Calculated properties

H8NC3Cl (P21/c), +1.2% [010] uniaxial strain by DFT (r2SCAN) (remark: without LO-TO splitting) → highest-frequency Γ mode without LO–TO splitting 3137 1/cm
UIrSb (F-43m) by DFT-LDA → net magnetic moment μ 0.66 μB per atom
W2MoVTe8 (P3m1), under biaxial strain of +1.5% in the (0001) plane by rev-vdW-DF2 → net magnetic moment μ 0.07 μB per atom
MgAg2SiSSe3 (Cm) by WC → electron band mass 0.14 m_e
Pd2AuTl (Pm-3m) by DFT (r2SCAN) → volume per atom 17.4 Å³ per atom
Cu2ZrS3 (Cc) by hybrid DFT (HSE06) → computed E_g^dir 1.865 eV
Lu2Ir5B4 (Fmmm) by r2SCAN+SOC → density of states within about 0.4 eV of the Fermi energy 0.248 states/eV per atom
Hf4CN3 (C2/c) by LAK (remark: doubtful: it includes the strain energy of another functional's geometry) → E_form -1.68 eV per atom
In2Ga3Al2P7 (R3m), ε = +1.5% along [1-100], all other strain components zero by MACE-MPA-0 (machine-learned potential) → E_strain 2.096 meV atom⁻¹, uniaxial stress (+ tensile, − compressive) 1.977 GPa
TaSn3Se8 (P-3m1) by rev-vdW-DF2 → volume per atom 25.2 Å³ per atom
In2AlNAs2 (P-3m1) by PET-OMAD-S (machine-learned potential) → incompressibility 91 GPa
Ga4C3 (R-3m), on the lattice of Al4C3 by SevenNet-0 (machine-learned potential) → c44 46.18 GPa, ν_VRH 0.342, isotropic aggregate V_P 6.204 km s⁻¹, S-wave velocity of the polycrystalline material 3.038 km s⁻¹, elastic Debye temperature θ_D 447.8 K
Li2CoInF7 (Ima2) by DFT (r2SCAN) → computed k-mesh bandgap (can be wider than the actual bandgap, values under 0.1 eV given as 0) 1.50 eV
In2CF2 (R-3m) by rev-vdW-DF2 → volume per atom 14.6 Å³ per atom
Ga4Al4Sb5As3 (P3m1), -0.75% biaxial strain in the (11-20) plane by DFT (r2SCAN) → a-axis lattice constant 4.196 Å, length of lattice vector c 27.59 Å, calculated density 4.788 g/cm^3, nearest-neighbor distance averaged over all atoms 2.549 Å, shortest center-to-vertex distance in the As coordination polyhedron 2.458 Å, first-shell As bond distance (max.) 2.546 Å
ZnGa2AsPO7 (R3) by DFT (PBEsol) → electron band mass 0.66 m_e
TiCu5As (P4/mmm) by PET-OMat-S (machine-learned potential) → c44 31.39 GPa, ν_VRH 0.426
K4CdAs2 (R-3m) by DFT (r2SCAN) → incompressibility 16 GPa
BaSrPbF6 (Imm2), +1% [100] uniaxial strain by DFT (r2SCAN) → volume per atom 17.8 Å³ per atom
Ca4NiO6 (R-3c) by r2SCANh → computed band gap E_g 2.63 eV
φ-AgIn2 (I4/mcm), -0.75% [001] uniaxial strain by HISS → density of states within about 0.2 eV of the Fermi energy 0.297 states/eV per atom
Co3Ni3Cu (Cm) by HISS → net magnetic moment μ 1.16 μB per atom
Hg3Cd5S7Se (P3m1), on the lattice of Hg3Zn5S7Se by B1WC → computed band gap E_g 1.36 eV
Ba2V2O5 (P4/mmm) by DFT (PBEsol) → density of states within about 0.2 eV of the Fermi energy 0.426 states/eV per atom
Ni2GeSe4 (Fd-3m) by WC → computed band gap E_g 0.00 eV
KBa2BiO5 (Immm), under biaxial strain of -0.5% in the (010) plane by hybrid DFT (HSE06) → first-shell Bi bond distance (max.) 2.125 Å, (010) out-of-plane strain 0.391 %
NbGeO4 (I-4) by DFT (r2SCAN) → incompressibility 12 GPa
tetragonal BiOBr (P4/nmm) by MN15 → optical absorption threshold at 10 per micron 5.741 eV, reflectivity at 589 nm 15.32 %, refractive index at 589 nm 2.286, imaginary refractive index (589 nm) 0.000, refractive index at 193 nm 3.429, imaginary refractive index (193 nm) 0.895 [lab value: BiOBr (layered BiOBr, P4/nmm): refractive index = 2.2 (nanostructure, at 1550 nm, in the basal plane, spectral ellipsometry)]
VW8 (I4/mmm) by PBEsol+DMFT → largest lasting magnetic moment of any d shell in the paramagnetic regime 0.081 μB, max. instantaneous d moment 1.771 μB, quasi-particle mass in units of the bare band mass 1.034
InGa3SbAs3 (P1), keeping the InAl3SbAs3 lattice by DFT (PBEsol) → incompressibility 58 GPa
Mn2Co3Si (P63/mmc), on the lattice of Ti2Co3Si by rMS-RPBEl → net magnetic moment μ 1.93 μB per atom
half-Heusler ThRhSb by DFT (PBEsol) → E_form -1.04 eV per atom